{"formula": "V2C", "sg": "Pbcn, orthorhombic", "xc": "vdW-DF-cx", "longitudinal speed of sound [km/s]": 8.48, "transverse speed of sound [km/s]": 4.60, "Debye temperature [K]": 693, "measured": "VC0.5 (alloy, orthorhombic, Pbcn): Debye temperature = 490 K (calorimetric)"}
{"formula": "β-GaS", "sg": "P6_3/mmc, hexagonal", "xc": "MS2", "longitudinal speed of sound [km/s]": 3.00, "transverse speed of sound [km/s]": 1.82, "Debye temperature [K]": 98.5, "measured": "Debye temperature = 215 K (hexagonal)"}
{"formula": "cubic Y2O3", "sg": "Ia-3", "xc": "vdW-DF2", "longitudinal speed of sound [km/s]": 6.64, "transverse speed of sound [km/s]": 3.52, "Debye temperature [K]": 466, "measured": "longitudinal speed of sound = 6.876 km/s (polycrystal, 99.99% dense, ultrasonic pulse-echo), transverse speed of sound = 3.609 km/s (cubic, polycrystal, 298 K, resonance), Debye temperature = 460 K (approximate)"}
{"formula": "MgNi3C", "sg": "Pm-3m, cubic", "xc": "DFT-PBE", "longitudinal speed of sound [km/s]": 6.27, "transverse speed of sound [km/s]": 2.95, "Debye temperature [K]": 431, "measured": "Debye temperature = 284 K (calorimetric, T³ term of the low-temperature heat capacity)"}
{"formula": "galena (PbS)", "xc": "optB88-vdW", "longitudinal speed of sound [km/s]": 3.63, "transverse speed of sound [km/s]": 2.05, "Debye temperature [K]": 219, "measured": "longitudinal speed of sound = 4.08 km/s (cubic, 298 K), transverse speed of sound = 1900 m/s (300 K, ultrasonic pulse-echo), Debye temperature = 227 K (cubic, single crystal)"}
{"formula": "cubic SrF2", "xc": "revTPSS", "longitudinal speed of sound [km/s]": 5.20, "transverse speed of sound [km/s]": 2.90, "Debye temperature [K]": 378, "measured": "longitudinal speed of sound = 5.248 km/s (fluorite, 295 K, Hill average of single-crystal constants, ultrasonic pulse), transverse speed of sound = 2.852 km/s (260 K, Hill average of single-crystal elastic constants), Debye temperature = 380 K"}
{"formula": "monoclinic GaTe", "sg": "C2/m, monoclinic", "xc": "revTPSS", "longitudinal speed of sound [km/s]": 2.10, "transverse speed of sound [km/s]": 1.31, "Debye temperature [K]": 112, "measured": "Debye temperature = 158 K (monoclinic)"}
{"formula": "wurtzite ZnO", "xc": "r2SCAN+D3", "longitudinal speed of sound [km/s]": 6.00, "transverse speed of sound [km/s]": 2.66, "Debye temperature [K]": 393, "measured": "longitudinal speed of sound = 6.4 km/s (zincite), transverse speed of sound = 3 km/s, Debye temperature = 415 K"}
{"formula": "hcp Zr", "xc": "DFT-r2SCAN", "longitudinal speed of sound [km/s]": 4.83, "transverse speed of sound [km/s]": 2.53, "Debye temperature [K]": 293, "measured": "longitudinal speed of sound = 4700 m/s, transverse speed of sound = 2250 m/s (hexagonal, 298 K), Debye temperature = 291 K (α (hcp))"}
{"formula": "Ni3TeO6", "sg": "R3, rhombohedral", "xc": "vdW-DF2", "longitudinal speed of sound [km/s]": 6.25, "transverse speed of sound [km/s]": 3.32, "Debye temperature [K]": 490}
{"formula": "Au", "sg": "Fm-3m, cubic", "xc": "BLYP", "longitudinal speed of sound [km/s]": 2.58, "transverse speed of sound [km/s]": 0.628, "Debye temperature [K]": 79.3, "measured": "longitudinal speed of sound = 3240 m/s (293 K, hard-drawn), transverse speed of sound = 1.176 km/s (298 K, quasi-isotropic), Debye temperature = 170 K (approximate)"}
{"formula": "rocksalt NaCl", "xc": "rev-vdW-DF2", "longitudinal speed of sound [km/s]": 4.68, "transverse speed of sound [km/s]": 2.73, "Debye temperature [K]": 318, "measured": "longitudinal speed of sound = 4.63 km/s (298 K), transverse speed of sound = 2.612 km/s (B1 rock salt, 300 K, ultrasonic measurement on single crystals), Debye temperature = 321 K (from elastic constants at 4.2 K)"}
{"formula": "PbFCl-type BaClF", "xc": "r2SCAN+rVV10", "longitudinal speed of sound [km/s]": 4.14, "transverse speed of sound [km/s]": 2.18, "Debye temperature [K]": 255}
{"formula": "rocksalt EuS", "sg": "Fm-3m, cubic", "xc": "vdW-DF-cx", "longitudinal speed of sound [km/s]": 4.29, "transverse speed of sound [km/s]": 2.60, "Debye temperature [K]": 290, "measured": "Debye temperature = 280 K (cubic)"}
{"formula": "C15 ZrV2", "sg": "Fd-3m, cubic", "xc": "optB88-vdW", "longitudinal speed of sound [km/s]": 4.96, "transverse speed of sound [km/s]": 1.34, "Debye temperature [K]": 178, "measured": "Debye temperature = 229.5 K (polycrystal, 295 K, from elastic constants, resonant ultrasound spectroscopy)"}
{"formula": "TiFe", "sg": "Pm-3m", "xc": "revPBE", "longitudinal speed of sound [km/s]": 6.91, "transverse speed of sound [km/s]": 3.84, "Debye temperature [K]": 536, "measured": "Debye temperature = 529 K (CsCl type, Mossbauer lattice temperature from 78-295 K slope, bare Fe atom mass assumed, 57Fe Mossbauer recoil-free fraction)"}